First-principles data

* FrCs3I4 in Cmmm: HSE06 (remark: without LO-TO splitting) ω_max(Γ) 60 cm⁻¹
* ZrTiS6 in Pm, +3.6% shear deformation between [010] and [001]: r2SCAN+D3(BJ) (remark: without LO-TO splitting) ω_max(Γ) 576 cm⁻¹
* sulfur dioxide (SO2) in P212121, P = 2 GPa: vdW-DF-C09 (remark: without LO-TO splitting) ω_max(Γ) 1193 cm⁻¹ [measured: SO2 (Aea2) at ambient pressure: highest zone-centre phonon = 1322 cm⁻¹ (infrared absorption)]
* Ca3SiO in Imma, uniaxial strain ∥ [010]: -3.6%: PBEsol (remark: without LO-TO splitting) ω_max(Γ) 459 cm⁻¹
* Mg3Zn3GeO8 in C2/m: r2SCAN+D3(BJ) (remark: without LO-TO splitting) ω_max(Γ) 623 cm⁻¹
* lithium hexafluorosilicate (Li2SiF6) in P-31m, at the lattice parameters of Li2TiF6: r²SCAN (remark: without LO-TO splitting) ω_max(Γ) 679 cm⁻¹
* Zr4RhCu in Cmmm: PBEsol (remark: without LO-TO splitting) ω_max(Γ) 230 cm⁻¹
* ZnZrO3 in R-3, on the lattice of ZnTiO3: PBEsol (remark: without LO-TO splitting) ω_max(Γ) 751 cm⁻¹
* diplatinum silicide (Pt2Si) in I4/mmm, +3.6% shear deformation between [110] and [001]: optB88-vdW (remark: without LO-TO splitting) ω_max(Γ) 326 cm⁻¹
* HfZrO4 in Pc: PBEsol (remark: without LO-TO splitting) ω_max(Γ) 746 cm⁻¹
* MnPd2Cu in Fm-3m: PBEsol (remark: without LO-TO splitting) ω_max(Γ) 225 cm⁻¹
* W2Nb in Cmcm: r²SCAN (remark: without LO-TO splitting) ω_max(Γ) 260 cm⁻¹
* Cs2AuCuSe2 in C2/m: PBEsol (remark: without LO-TO splitting) ω_max(Γ) 314 cm⁻¹
* Ga2B4As3Sb3 in P3m1: r²SCAN (remark: without LO-TO splitting) ω_max(Γ) 657 cm⁻¹
* Rb2PdF3Cl in Amm2, +2.25% shear strain between [001] and [010]: HSE06 (remark: without LO-TO splitting) ω_max(Γ) 509 cm⁻¹
* Ba2ZrSnO6 in Fm-3m: HSE06 (remark: without LO-TO splitting) ω_max(Γ) 790 cm⁻¹